Computed values

Crystal & Space group & Case & measured & Functional & Volume [Å³ per atom] \\
\hline
monoclinic Ni3VO4(AsO4) & C2/m & - & - & r2SCAN+U & 10.6 \\
tetragonal Y7Zn2H10 & I4/mmm & - & - & DFT (r2SCAN) & 14.1 \\
monoclinic CaGe2Bi2 & P21/m & - & - & DFT (r2SCAN) & 28.9 \\
Rb2GeF6 & Cc & - & Rb2GeF6 (P63mc): volume = 16.35 Å³/atom (diffraction) & DFT (r2SCAN) & 18.9 \\
tetragonal W7Si3 & P4/nmm & - & - & DFT (r2SCAN) & 14.8 \\
trigonal BiGeNbSe6 & P-31m & - & - & r2SCAN+rVV10 & 28.3 \\
half-Heusler LaAuPb & - & - & - & DFT (r2SCAN) & 29.2 \\
MnTaNb2S6 & P21 & - & - & r2SCAN+rVV10 & 18.6 \\
rhombohedral MgSc2Te4 & R-3m & - & - & r2SCAN+rVV10 & 28.9 \\
trigonal HfTaMoSe6 & P3 & - & - & r2SCAN+rVV10 & 23.0 \\
monoclinic GeAs2S5 & Cc & non-spin-polarized & - & r2SCAN+rVV10 & 24.8 \\
PtSnS2 & Pmc21 & no spin & - & r2SCAN+rVV10 & 20.4 \\
cubic Ti2ReCo & Fm-3m & - & - & DFT (r2SCAN) & 14.1 \\
LiCa2Cu4FeO8 & P-4m2 & - & - & r2SCAN+U & 10.7 \\
monoclinic La3ZrN4 & C2/m & - & - & DFT (r2SCAN) & 17.0 \\
MgGa6GeAs8 & F-43m & - & - & DFT (r2SCAN) & 23.4 \\
tetragonal BaVSe4 & P4/nbm & - & - & DFT (r2SCAN) & 33.1 \\
rhombohedral Au2Ir2Te5 & R3m & - & - & r2SCAN+rVV10 & 24.0 \\
PtO(NO3)2 & Cmme & - & - & r2SCAN+rVV10 & 12.5 \\
monoclinic TaNb2Te5 & C2/m & - & - & rev-vdW-DF2 & 26.3 \\
Ti2SnO5 & P21/c & - & - & r2SCAN+rVV10 & 12.4 \\
monoclinic Mo2As3 & C2/m & non-spin-polarized & - & r2SCAN+rVV10 & 18.5 \\
BiTiO3 & P4mm & - & - & r2SCAN+U+rVV10 & 13.5 \\
orthorhombic Mn2CrSbS6 & I212121 & - & - & r2SCAN+rVV10 & 20.4 \\